Calculated properties

| Formula | Symmetry | Functional | Result | measured |
|---|---|---|---|---|
| CsAuSnTe$_3$ | C2/m | HSE | computed lowest direct bandgap 0.74 eV; computed E$_g$^SOC 0.77 eV | - |
| delafossite CuInO$_2$ | - | HSE | computed lowest direct bandgap 2.64 eV | - |
| Sc2Mo3O12 | Pbcn | HSE | computed lowest direct bandgap 5.30 eV; density 3.03 g/cm³; decomposition energy (negative if stable) -120 meV atom⁻¹ | - |
| Ca3Sn2O7 | Cmc21 | HSE | computed lowest direct bandgap 4.56 eV | - |
| Li$_2$CeN$_2$ | P$\bar{3}$m1 | HSE | computed lowest direct bandgap 2.84 eV; computed E$_g$^SOC 2.74 eV; density 5.13 g/cm³; decomposition energy (negative if stable) -153 meV atom⁻¹ | - |
| Sc2TeSe2 | Immm | HSE | computed lowest direct bandgap 2.07 eV; computed E$_g$^SOC 1.20 eV | - |
| chalcopyrite CuGaTe$_2$ | I$\bar{4}$2d | HSE | computed lowest direct bandgap 1.32 eV; computed E$_g$^SOC 1.07 eV | band gap 1.24 eV (300 K, p-type), band gap 1.23 eV (chalcopyrite) |
| hexagonal GaTe | P63/mmc | HSE | computed lowest direct bandgap 1.26 eV; computed E$_g$^SOC 0.62 eV | GaTe (P63/mmc): smallest direct gap 1.45 eV (film, optical transmission) |